Simulation summary

orthorhombic S4 Sn1 Ti1 (Imma, #74) / PET-MAD-S 1.6 (machine-learned potential) (remark: without LO-TO splitting) / ω_max(Γ): 366 cm^-1
MnFe2Co9 (P4/mmm) / DFT-PBE / computed E_g: 0.00 eV
monoclinic Ge1 Hf1 O6 Si1 (P2, #3) / MACE-MPA-0 (machine-learned potential) / mean atomic volume: 18.3 Å³ per atom
tetragonal Ba2 O6 Sn1 Zr1 (P4/mmm, #123), 8 GPa, relaxed from P4/mmm / rigid-ion Morse (force field) / mean atomic volume: 13.8 Å³ per atom
Fe6CoPt (P4/mmm), +1.6% biaxial strain in the (100) plane / DFT-PBEsol / c: 5.850 Å / mass density: 10.19 g/cc / average nearest-neighbour interatomic distance: 2.452 Å / shortest Pt nearest-neighbour distance: 2.527 Å / longest Pt–neighbour distance in the first coordination sphere: 2.564 Å / out-of-plane strain ε_⊥ for the (100) orientation: -1.296 %
trigonal Hf2 Mo1 N3 (P-3m1, #164) / WC / E_form: -1.62 eV per atom
rhombohedral C1 N1 Zr2 (R-3m, #166) / DFT-PBE / mean atomic volume: 12.6 Å³ per atom
monoclinic Mo1 N5 Nb2 Ti2 (Cm, #8) / PET-OMAD-S (machine-learned potential) / E_form: -1.32 eV per atom
MnP-type nickel monogermanide, -0.8% uniaxial deformation along [100] / DFT-PBEsol / lattice parameter a: 5.287 Å / lattice parameter b: 3.445 Å / c: 5.753 Å / mass density: 8.325 g/cc / average nearest-neighbour interatomic distance: 2.322 Å / shortest Ge nearest-neighbour distance: 2.322 Å; vs experiment: NiGe (Pnma): a = 5.4, b = 3.45, c = 5.85 Å (powder, X-ray diffraction, on the paper's own axes)
Zr6NiTe2 (P-62m), +3.6% biaxial strain in the (0001) plane / DFT-PBEsol / mean atomic volume: 21.4 Å³ per atom
monoclinic NbTe2 (C2/m) / PBE+D3(BJ) / shortest Te nearest-neighbour distance: 2.674 Å / longest Te–neighbour distance in the first coordination sphere: 2.890 Å
orthorhombic lanthanum orthotantalate, biaxial ε_∥ = +2.4%, (001) plane / DFT-PBEsol / mean atomic volume: 13.9 Å³ per atom; vs experiment: unstrained LaTaO4 (Cmc21): volume = 13.72 Å³/atom (diffraction)
hexagonal H9 Re1 Sr1 (P6_3/mmc, #194) / DFT-PBEsol / mean atomic volume: 8.7 Å³ per atom
rhombohedral H6 Hf1 Sr1 (R-3m, #166) / PET-OMat-S (machine-learned potential) / mean atomic volume: 8.5 Å³ per atom
rhombohedral Pb2 S1 Se1 (R-3m, #166), P = 1.5 GPa / DFT-PBEsol / lattice parameter a: 4.212 Å / c: 20.61 Å / mass density: 8.267 g/cc / average nearest-neighbour interatomic distance: 2.958 Å / shortest S nearest-neighbour distance: 2.938 Å / longest S–neighbour distance in the first coordination sphere: 2.938 Å
tetragonal Cu2 N1 Ni2 (P4/mmm, #123) / DFT-PBEsol / mean atomic volume: 10.4 Å³ per atom
tetragonal Nb1 O4 Zr1 (P-4m2, #115) / DFT-PBE (remark: doubtful: it includes the strain energy of another functional's geometry) / E_form: -2.81 eV per atom
hexagonal Re1 S1 Se1 (P-6m2, #187) / PBE+D3(BJ) / mean atomic volume: 17.9 Å³ per atom
hexagonal boron nitride, starting from the P63/mmc structure / DFT-r2SCAN / computed E_g: 4.15 eV; vs experiment: band gap = 6.4 eV (hexagonal, approximate)
cuprite (dicopper oxide), biaxial ε_∥ = -1.2%, (001) plane / DFT-PBEsol / mean atomic volume: 12.7 Å³ per atom; vs experiment: unstrained Cu2O (Pn-3m): volume = 12.97 Å³/atom (diffraction)
GaBSF4 (F-43m) / SevenNet-0 (machine-learned potential) (remark: without LO-TO splitting) / ω_max(Γ): 1020 cm^-1
MgSiO3 (Imm2), started as Imm2 / SevenNet-0 (machine-learned potential) / compression modulus: 160 GPa; vs experiment: MgSiO3 (orthorhombic perovskite (Pbnm), Pnma): bulk modulus = 253 GPa (300 K, Brillouin light scattering)
trigonal In4 S1 Se3 (P3m1, #156) / PBE+D3(BJ) / E_form: -0.51 eV per atom
L11 NiCu (R-3m, #166), P = 4.5 GPa / EAM (force field) (remark: without LO-TO splitting) / ω_max(Γ): 302 cm^-1
Mo1 Re1 Se4, nanosheet / revPBE / density of states N(E) averaged over approximately E_F ± 0.2 eV: 0.417 states/eV per atom
CoNiGeSi (P21/m), -4.5% biaxial strain in the (001) plane / DFT-PBEsol (remark: doubtful: the average over energy may be far from the value at the Fermi level itself, and can even change the other way) / density of states N(E) averaged over approximately E_F ± 0.2 eV: 0.385 states/eV per atom
rock-salt strontium monotelluride / PET-MAD-S 1.6 (machine-learned potential) / mean atomic volume: 37.4 Å³ per atom
rhombohedral Be7 Dy3 Mn2 (R-3m, #166) / DFT-PBE / E_form: 0.04 eV per atom
orthorhombic As3 Ga1 In3 P1 (Pmm2, #25) / DFT (LDA) / E_form: -0.23 eV per atom
cubic perovskite lead titanium oxide, P = 2.5 GPa / DFT-PBEsol / computed E_g^dir: 1.588 eV
Mo3AlC2 (P63/mmc) / PET-OMat-S (machine-learned potential) / elastic stiffness coefficient c44: 121.0 GPa / Poisson's ratio (Voigt–Reuss–Hill average): 0.288 / aggregate compressional wave velocity V_P: 6.795 km/s / S-wave velocity of the polycrystalline material: 3.711 km/s / Debye temperature from elastic constants: 532.1 K
NbP (I41md), -2% biaxial strain in the (001) plane / PET-MAD-S 1.6 (machine-learned potential) / strain energy per atom: 12.96 meV per atom / mean in-plane normal stress in the tension-positive convention: -6.701 GPa